Simulation summary

formula & symmetry & system & measured & theory & remark & result \\
\hline
rock-salt calcium telluride & No. 225 & - & a = 6.356 Å (NaCl type, 298 K) & LAK & - & lattice constant a 6.454 angstrom \\
orthorhombic BaZnOS (barium zinc oxysulfide) & No. 63 & - & - & HSEsol & - & calculated minimum direct energy gap 3.70 eV \\
NdPt2 & Fd-3m & - & volume 18.98 Å³/atom (diffraction) & BLYP & - & average volume per atom 21.0 Å^3/atom \\
rhombohedral Bi$_2$MnTe$_4$ (manganese bismuth telluride) & No. 166 & - & - & PBE0 & - & formation energy -0.39 eV per atom \\
orthorhombic CsLiSO$_4$ (cesium lithium sulfate) & No. 62 & - & a = 8.809, b = 5.449, c = 9.444 Å (diffraction, on the paper's own axes) & PBE & - & lattice constant a 8.961 angstrom; unit-cell parameter b 5.526 angstrom; c-axis length 9.693 angstrom \\
hexagonal perovskite Ta$_4$Ba$_5$O$_{15}$ & - & - & - & MS2 & - & formation energy -3.11 eV per atom \\
cubic elpasolite MnKCs$_2$F$_6$ & - & - & - & PET-OMat, Reuss's bound at 300 K, on a structure that the potential relaxed and DFT didn't & - & bulk elastic modulus 26 GPa \\
beta-potassium hexafluoroaluminate & No. 87 & - & - & BLYP & - & calculated minimum direct energy gap 6.28 eV \\
full-Heusler MnRu$_2$Ge & - & - & - & MS2 & - & average volume per atom 13.1 Å^3/atom \\
orthorhombic Tl$_3$AsS$_4$ & No. 62 & on the r2SCAN+rVV10 structure & band gap 1.8 eV & r²SCAN with spin-orbit coupling & - & calculated E$_{gap}$ 1.63 eV \\
B2 nickel monoaluminide & - & - & bulk modulus 158 GPa & PET-OMat, Reuss's bound at 300 K, on a structure that the potential relaxed and DFT didn't & - & bulk elastic modulus 149 GPa \\
Cs2NaBiCl6 & Fm-3m & - & a = 10.839 Å (cubic double perovskite, single crystal, 300 K, X-ray diffraction) & optB86b-vdW & - & lattice constant a 10.816 angstrom \\
Ge (germanium) & - & on the r2SCAN structure & - & r²SCANh & - & calculated minimum direct energy gap 0.80 eV \\
3R-ZrCl2 & R3m & - & a = 3.382, c = 19.378 Å (3-layer polytype, single crystal, single-crystal X-ray diffraction) & vdW-DF2 & - & lattice constant a 3.499 angstrom; c-axis length 19.882 angstrom \\
tetragonal Sn$_3$NaK$_3$Se$_8$ & No. 125 & on the r2SCAN+rVV10 structure & Sn3NaK3Se8 (tetragonal): band gap 2.2 eV & HSE06 & - & calculated E$_{gap}$ 2.42 eV \\
gamma-bismuth tungstate & - & - & volume 13.55 Å³/atom (diffraction) & MS2 & - & average volume per atom 13.7 Å^3/atom \\
tetragonal SnCdTl$_2$Se$_4$ & No. 121 & - & band gap 1.39 eV (optical) & revPBE & - & calculated E$_{gap}$ 0.96 eV \\
cubic Cu$_{12}$Sb$_4$S$_{13}$ & No. 217 & - & formation enthalpy -929.8 kJ/mol, or -0.3323 eV/atom (powder, 298 K, EMF with a Cu+ solid electrolyte) & PBE & - & formation energy -0.23 eV per atom \\
orthorhombic Sn$_3$MgCs$_2$Se$_8$ & No. 19 & - & band gap 1.92 eV (orthorhombic) & r²SCAN0 & - & calculated minimum direct energy gap 3.33 eV \\
tetragonal red lead & - & - & volume 18.20 Å³/atom (293 K, diffraction) & LAK & - & average volume per atom 19.6 Å^3/atom \\
sursassite Mn$_2$Al$_3$Si$_3$O$_{14}$H$_3$ & - & - & - & HSE06+D3 & D3 may have made this false & Mn spin magnetic moment m$_s$ 4.26 μB \\
hexagonal Pb$_3$Y$_5$ & No. 193 & - & - & BEEF-vdW & - & average volume per atom 29.9 Å^3/atom \\
Ce2O3 & P-3m1 & - & band gap 2.4 eV & HSE06 & - & calculated E$_{gap}$ 2.91 eV \\
NaCl-type ytterbium monosulfide & - & - & - & r2SCAN & - & elastic tensor component C$_{33}$ 179 GPa; elastic tensor component C$_{44}$ 42.0 GPa; elastic tensor component C$_{66}$ 42.0 GPa \\
siderite (FeCO3) & R-3c & - & ordered moment 5 μB (calcite type, for Fe, neutron diffraction) & revPBE & - & Fe spin magnetic moment m$_s$ 3.37 μB \\
Nb & Im-3m & - & C44 28.4 GPa (single crystal, 298 K) & RPBE & - & elastic tensor component C$_{33}$ 236 GPa; elastic tensor component C$_{44}$ 16.9 GPa; elastic tensor component C$_{66}$ 16.9 GPa \\
alpha-strontium & - & - & a = 6.09 Å (fcc, 293 K) & optB88-vdW & - & lattice constant a 5.925 angstrom \\
Nb$_2$CAs MAX phase & - & - & Debye temperature 520 K (211 MAX phase, calorimetric) & rVV10 & - & P-wave velocity 6.71 km/s; transverse sound velocity 3.85 km/s; θ$_{Debye}$ 515 K \\
monoclinic Ba$_2$B$_6$O$_{13}$H$_4$ & No. 4 & - & volume 9.86 Å³/atom (296 K, diffraction) & r2SCAN & - & average volume per atom 10.0 Å^3/atom \\
monoclinic InKSe$_2$ & No. 15 & - & - & r²SCANh & - & formation energy -1.15 eV per atom \\
B2 AuSc & - & - & volume 19.14 Å³/atom (diffraction) & revPBE+D3 & - & average volume per atom 18.6 Å^3/atom \\
orthorhombic antimony selenide & No. 62 & - & - & revPBE+D3 & - & top Γ-point phonon frequency ν$_{max}$ with the long-range dipole-dipole (LO-TO) correction 215 cm^-1 \\